Calculated properties

With r2SCAN meta-GGA, we obtain for the (001) surface of NiAuSn3 (space group P21/c) (8.4 Å film) a calculated VBM–CBM gap of 0.00 eV.

Calculations on Cd3Mg3S5Se (space group Pm, no. 6) with r2SCAN meta-GGA yield a cell parameter a of 7.108 angstrom, a b lattice parameter of 4.111 angstrom and a lattice constant c of 10.09 angstrom.

Calculations on α-MnSO4 with BLYP+U yield a largest single-site spin moment (m_max) of 4.667 μB. In the lab, it shows an ordered moment of 4.8 μB (for Mn, 4.2 K, neutron powder diffraction).

With SevenNet-l3i5 (machine-learned potential), we obtain for Rb2MgCrH6 (space group P-3m1) an E_form of -0.19 eV per atom.